| formula | symmetry | method | remark | result | expt. |
|---|---|---|---|---|---|
| LiNbO3-type manganese(II) titanate | - | r2SCAN+U | - | largest atomic moment 4.17 μB; lead of parallel spins over the best other order -21 meV per magnetic atom | ordered moment = 3.9 μB (for Mn, 2 K, neutron diffraction) |
| MnLiF₄ | C2/m | r2SCAN | - | largest atomic moment 3.22 μB; magnetisation 0.72 T; lead of parallel spins over the best other order 0.0 meV per magnetic atom | - |
| MnCl3 | Fddd | r2SCAN | - | largest atomic moment 3.57 μB; magnetisation 0.00 T; lead of parallel spins over the best other order -29 meV per magnetic atom | - |
| RhCa₃O₆ | R3̄c | r2SCAN | - | largest atomic moment 1.21 μB; magnetisation 0.00 T; lead of parallel spins over the best other order -24 meV per magnetic atom | - |
| V₂Tl₂HBr₅ | C2/m | r2SCAN+U+rVV10 | - | largest atomic moment 2.52 μB; magnetisation 0.00 T; lead of parallel spins over the best other order -133 meV per magnetic atom | - |
| CuCaO₂ | P4/mmm | r2SCAN | - | largest atomic moment 0.47 μB; magnetisation 0.00 T; lead of parallel spins over the best other order -39 meV per magnetic atom | ordered moment = 0.51 μB (for Cu) |
| Fe₂Li₇O₂Cl₉ | Immm | r2SCAN | - | largest atomic moment 3.69 μB; magnetisation 0.00 T; lead of parallel spins over the best other order -224 meV per magnetic atom | - |
| CoLi₄O₄ | Cmcm | r2SCAN | - | largest atomic moment 2.99 μB; magnetisation 0.00 T; lead of parallel spins over the best other order -42 meV per magnetic atom | - |
| TiGd₄O₄Se₄ | C2/m | PBE | - | largest atomic moment 6.77 μB; magnetisation 0.00 T | - |
| Sm₃CaC | Pm3̄m | r2SCAN | 4f moments left out | largest atomic moment 0.13 μB; magnetisation 0.08 T; size of the spin polarisation at Fermi level 43 % | - |
| FeO₂H₂F | Cc | r2SCAN | - | largest atomic moment 3.91 μB; magnetisation 0.00 T; lead of parallel spins over the best other order -206 meV per magnetic atom | - |
| CoF4 | I41/a | r2SCAN+U | - | largest atomic moment 2.29 μB; magnetisation 0.56 T; lead of parallel spins over the best other order 5 meV per magnetic atom | - |
| CaCePt2 | Fm-3m | PBE | - | largest atomic moment 0.64 μB; magnetisation 0.10 T; size of the spin polarisation at Fermi level 70 %; lead of parallel spins over the best other order 8 meV per magnetic atom | - |
| MgZnFe4O8 | R3m | r2SCAN | - | largest atomic moment 3.86 μB; magnetisation 0.79 T; lead of parallel spins over the best other order -198 meV per magnetic atom | Mg0.5Zn0.5Fe2O4 (alloy, Fd-3m): saturation magnetisation = 0.35 T (ceramic) |
| MoFeRa₂O₆ | Fm3̄m | r2SCAN | - | largest atomic moment 3.73 μB; magnetisation 0.34 T; size of the spin polarisation at Fermi level 100 %; lead of parallel spins over the best other order 17 meV per magnetic atom | - |
| OsAgCa₃O₆ | R3̄c | r2SCAN | - | largest atomic moment 1.34 μB; magnetisation 0.00 T; lead of parallel spins over the best other order -32 meV per magnetic atom | - |